DFT results

Compound; Symmetry; System; experiment; Method; Remark; Result
Ta2Mo5; I4/mmm, no. 139; -; -; GGA-PBEsol; without LO-TO splitting; maximum zone-center phonon frequency (no LO-TO splitting) 266 1/cm
MgZn5Se4Te2; P31m, no. 157; -; -; GGA-PBEsol; doubtful; "average electronic part of the relative permittivity 7.294; isotropic average of the lattice thermal conductivity tensor at room temperature 8.668 W m-1 K-1; lattice thermal conductivity κ⊥ (normal to c) at room temperature 8.760 W m-1 K-1; c-axis component of the lattice thermal conductivity tensor at room temperature 8.485 W m-1 K-1; average κL at room temperature (isotopically pure) 8.932 W m-1 K-1; long-wavelength index of refraction (isotropic average) 2.701"
Pb2Nb2O7; Cmc2_1, no. 36; -; -; BEEF-vdW; -; electron effective mass 1.40 m_0
Ba3AsBr3; Pm-3m; -; -; LDA; doubtful; "average electronic part of the relative permittivity 6.830; long-wavelength index of refraction (isotropic average) 2.614"
CaCdF4; I4_1/amd, no. 141; -; -; GGA-PBEsol; -; θD^el 384.3 K
Ti6Rh2Mn3Co; I4mm, no. 107; -; -; MACE-MPA-0 (machine-learned potential); -; "Voigt–Reuss–Hill shear modulus 73.54 GPa; E_Hill 193.3 GPa; highest phonon frequency at q = 0 for the cell used in the calculation 289.9 1/cm; E_mix (ref. Ti3RhCo2 and Ti3RhMn2, both P4/mmm) -17.39 meV atom⁻¹; VRH Poisson's ratio 0.314; longitudinal sound speed in the polycrystalline material 6.118 km s⁻¹"
Cs2Mg2PAs; P4mm, no. 99; -; -; DSH; -; theoretical smallest valence-to-conduction band gap at the same k-point 2.278 eV
Fe3PdO; Pm-3m, no. 221; -; -; rVV10; -; heat of formation -0.30 eV/atom
CrTiSiC3; P3m1, no. 156; same cell size and shape as WTiSiC3; -; r²SCAN; without LO-TO splitting; maximum zone-center phonon frequency (no LO-TO splitting) 716 1/cm
NiAl; Imma; -; NiAl (Pm-3m): volume = 11.96 Å³/atom (diffraction); HSE; -; volume per atom 11.9 Å³ per atom
K2CdSnBi2; P3m1, no. 156; -; -; r²SCAN; -; "elastic stiffness coefficient c11 39.24 GPa; elastic stiffness coefficient c12 18.72 GPa; elastic stiffness coefficient c13 8.26 GPa; elastic stiffness coefficient c33 25.03 GPa; elastic stiffness coefficient c44 -0.72 GPa"
SrPbCd2O2S2; P3m1; on the lattice of SrPbZn2O2S2; -; r²SCAN+rVV10; without LO-TO splitting; maximum zone-center phonon frequency (no LO-TO splitting) 586 1/cm